DFT results

Q: What does DFT (r2SCAN) give for ScHfZr3 (space group Cm) (+1.6% biaxial strain in the (001) plane)?
A: The cell length a is 10.29 Å, the b is 4.581 Å, the c is 7.214 Å, the mass density is 7.001 g/cm^3, the average nearest-neighbour interatomic distance is 3.163 Å and the shortest Hf–neighbor distance in the first coordination shell is 3.183 Å.

Task: estimate the rVV10 result for AsCl$_2$Br (space group P1) (at 8 GPa).
Answer: lowest optical phonon frequency at Γ (imaginary shown as negative) 72.34 1/cm

Q: What does DFT (PBEsol) give for PbHg$_3$S$_4$ (space group I-42m)?
A: The lowest optical phonon frequency at Γ (imaginary shown as negative) is 19.50 1/cm, the mean clamped-ion dielectric constant is 8.780 and the isotropically averaged refractive index n(λ → ∞) is 2.963.

Task: estimate the DFT (PBEsol) result for Pb$_3$Ta$_2$O$_8$ (space group R-3m).
Answer: electron effective mass m* 1.33 m_0

Task: estimate the BLYP result for K$_2$HfH$_6$ (space group P-62m).
Answer: C$_{13}$ 9.49 GPa, C$_{33}$ 113.3 GPa, C$_{44}$ 15.25 GPa, Poisson's ratio ν$_H$ in the Hill approximation 0.240, aggregate compressional wave velocity V$_P$ 4.189 km s⁻¹ and polycrystalline transverse sound velocity 2.448 km s⁻¹

Task: estimate the PET-MAD-S 1.6 (machine-learned potential) result for Nb$_3$MoRu$_2$ (space group Cmmm) (+0.75% biaxial strain in the (001) plane).
Answer: strain energy E$_s$ 2.198 meV atom⁻¹ and direction-averaged in-plane stress σ$_{ip}$ (positive for tension) 2.855 GPa

Q: What does CHGNet 0.3.0 (machine-learned potential) give for SiC (space group Imm2) (+1.5% biaxial strain in the (010) plane)?
A: The strain energy E$_s$ is 5.747 meV atom⁻¹ and the direction-averaged in-plane stress σ$_{ip}$ (positive for tension) is 5.625 GPa.

As measured, BaZrO3 (Pm-3m) has a volume of 14.73 Å³/atom (diffraction).
Task: estimate the DFT (r2SCAN) result for cubic perovskite BZO.
Answer: average volume per atom 15 Å³/atom

Task: estimate the DFT (r2SCAN) result for Ba4Zn2SbAsBi2 (space group Cm) (remark: without LO-TO splitting).
Answer: highest phonon wavenumber at q = 0 (without LO–TO splitting) 210 1/cm

Task: estimate the DFT (PBEsol) result for CaMg$_2$NP (space group P4/mmm).
Answer: formation energy from the elements -0.9 eV atom⁻¹

Task: estimate the DFT (r2SCAN) result for zinc-blende aluminium nitride (-1.5% biaxial strain in the (001) plane).
Answer: strain energy E$_s$ 4.798 meV atom⁻¹ and direction-averaged in-plane stress σ$_{ip}$ (positive for tension) -4.829 GPa

Task: estimate the MACE-MPA-0 (machine-learned potential) result for AgCuMgSnTe$_4$ (space group I-4) (+2% uniaxial strain along [001], other dimensions held).
Answer: lowest optical phonon frequency at Γ (imaginary shown as negative) 40.89 1/cm

In the lab, In0.5Ga0.5P (alloy, F-43m) at ambient pressure shows a band gap of 1.9 eV (295 K).
Q: What does hybrid DFT (HSE06) give for ordered In$_{0.5}$Ga$_{0.5}$P (space group Cmmm) (at 6 GPa)?
A: The calculated direct band gap is 1.863 eV.

Q: What does SevenNet-l3i5 (machine-learned potential) give for Sr$_2$PtH$_4$ (space group I4/mmm)?
A: The average volume per atom is 15 Å³/atom.

Q: What does PET-OMat-S (machine-learned potential) give for Sc$_4$LiCu (space group Cmmm)?
A: The lowest optical phonon frequency at Γ (imaginary shown as negative) is 97.87 1/cm.

Task: estimate the r2SCAN+SOC result for ordered Sn$_{0.4}$Si$_{0.1}$Ge$_{0.5}$ (space group R3m).
Answer: near-Fermi-level density of states (DOS, window half-width ≈ 0.4 eV) 0.052 states/eV per atom and enthalpy of mixing ΔH$_{mix}$ from the R3m end members Sn$_2$Si$_3$ and Sn$_2$Ge$_3$ 2.449 meV atom⁻¹